Calculated properties

MgZn<sub>5</sub>Te<sub>6</sub> in P3m1, no. 156 by PBEsol => m<sub>h</sub>* (harmonic average over directions) 0.248 m_0, G<sub>H</sub> 20.28 GPa, isotropic Young's modulus in the Voigt–Reuss–Hill (VRH) scheme 53.19 GPa, stiffness matrix element C11 76.50 GPa, stiffness matrix element C12 35.00 GPa
Cs<sub>2</sub>FeF<sub>5</sub> in P4/mmm, no. 123 by HSE06 => calculated energy gap 4.9 eV
As2Sb2S3 in R-3m by LDA => cell volume per atom 21 Å³/atom
ZnWO<sub>4</sub> (zinc tungsten oxide) in P2/c, no. 13, +1.2% axial strain in the [001] direction by r²SCAN => lattice parameter a 4.656 Å, b-axis length 5.699 Å, c-axis lattice parameter 4.971 Å, ρ 7.885 g cm⁻³, mean NN distance 1.870 Å, shortest center-to-vertex distance in the W coordination polyhedron 1.790 Å [experiment: ZnWO4 (wolframite, P2/c): a = 4.68, b = 5.712, c = 4.933 Å (powder x-ray diffraction, on the paper's own axes); unstrained ZnWO4 (wolframite, P2/c): density = 7.872 g/cm³ (298 K, X-ray diffraction)]
half-Heusler TiIrAs in F-43m, at 2 GPa by TASK => calculated energy gap 1.3 eV
CuAl2-type iron digermanide, +1.6% isotropic strain within the (110) plane by PBEsol => cell volume per atom 14 Å³/atom
Nb<sub>2</sub>VCN<sub>2</sub> in Amm2, no. 38 by HISS => calculated energy gap 0.0 eV
Fe5Ga in Cmmm, +1.6% biaxial strain in the (001) plane, other dimensions held by PBEsol => lowest zone-centre optic mode frequency (negative when imaginary) 88.48 cm⁻¹